Sc4NiAl in F-43m, cubic by r2SCAN => maximum local magnetic moment 0.12 μ_B, magnetic polarization J 0.07 T, abs(P(E_F)) 6 %, energetic preference for ferromagnetism over the lowest-lying alternative ordering 4 meV per magnetic atom
pyrochlore Lu2V2O7 by r2SCAN => maximum local magnetic moment 0.83 μ_B, magnetic polarization J 0.19 T, energetic preference for ferromagnetism over the lowest-lying alternative ordering 9 meV per magnetic atom [lab value: ordered moment = 0.97 μB (powder, for V, 5 K, SQUID saturation moment per V), saturation moment per atom = 0.169 μB (pyrochlore, 4.2 K)]
Ni5ZrO4(BO3)2 in Pnma, orthorhombic by r2SCAN => maximum local magnetic moment 1.64 μ_B, magnetic polarization J 0.00 T, energetic preference for ferromagnetism over the lowest-lying alternative ordering -25 meV per magnetic atom
Li7FeTa8O24 in P1, triclinic by HSEsol (remark: the magnetic order is undecided) => maximum local magnetic moment 3.08 μ_B, magnetic polarization J 0.00 T
Zr2VAl3 in R-3m, rhombohedral by r2SCAN => maximum local magnetic moment 2.08 μ_B, magnetic polarization J 0.00 T, abs(P(E_F)) 0.00 %, energetic preference for ferromagnetism over the lowest-lying alternative ordering -346 meV per magnetic atom
GaO(CH4N2)(CH4PO3N2)(CH5PO3N2)2(OH)2 in P1, triclinic by r2SCAN+rVV10 (remark: the magnetic order is undecided) => maximum local magnetic moment 0.74 μ_B, magnetic polarization J 0.06 T, energetic preference for ferromagnetism over the lowest-lying alternative ordering 0.0 meV per magnetic atom
Ba24ZnV7O40 in I-4m2 by r2SCAN+U (remark: the magnetic order is undecided) => maximum local magnetic moment 0.71 μ_B, magnetic polarization J 0.01 T, energetic preference for ferromagnetism over the lowest-lying alternative ordering 0.0 meV per magnetic atom
Y2Co2Al in Immm, orthorhombic by r2SCAN+rVV10 (remark: the magnetic order is undecided) => maximum local magnetic moment 1.23 μ_B, magnetic polarization J 0.00 T, abs(P(E_F)) 0.00 %, energetic preference for ferromagnetism over the lowest-lying alternative ordering -1 meV per magnetic atom
Li4Ce3Ge4 in Immm, orthorhombic by r2SCAN+rVV10 => maximum local magnetic moment 0.90 μ_B, magnetic polarization J 0.00 T, abs(P(E_F)) 0.00 %
LiNiN in Pmc2_1, orthorhombic by r2SCAN => maximum local magnetic moment 0.83 μ_B, magnetic polarization J 0.00 T, energetic preference for ferromagnetism over the lowest-lying alternative ordering -92.6 meV per magnetic atom
CaCo2Ga3 in Cmcm, orthorhombic by r2SCAN => maximum local magnetic moment 1.46 μ_B, magnetic polarization J 0.00 T, abs(P(E_F)) 0.00 %, energetic preference for ferromagnetism over the lowest-lying alternative ordering -18 meV per magnetic atom
Be15CrS16 in R3m, rhombohedral by r2SCAN (remark: the magnetic order is undecided) => maximum local magnetic moment 3.15 μ_B, magnetic polarization J 0.10 T, energetic preference for ferromagnetism over the lowest-lying alternative ordering 0.0 meV per magnetic atom
ZrV2Se4 in Cm, monoclinic by r2SCAN => maximum local magnetic moment 2.28 μ_B, magnetic polarization J 0.00 T, energetic preference for ferromagnetism over the lowest-lying alternative ordering -130 meV per magnetic atom
Mg8CrIr7F48 in R-3, rhombohedral by r2SCAN (remark: the magnetic order is undecided) => maximum local magnetic moment 1.99 μ_B, magnetic polarization J 0.07 T, energetic preference for ferromagnetism over the lowest-lying alternative ordering -2 meV per magnetic atom
Nb8Mo7SbO32 in Fmm2 by HSE06 (remark: the magnetic order is undecided) => maximum local magnetic moment 1.64 μ_B, energetic preference for ferromagnetism over the lowest-lying alternative ordering -177 meV per magnetic atom
La4CoSn8 in Pmm2, orthorhombic by r2SCAN => maximum local magnetic moment 1.35 μ_B, magnetic polarization J 0.00 T, abs(P(E_F)) 0.00 %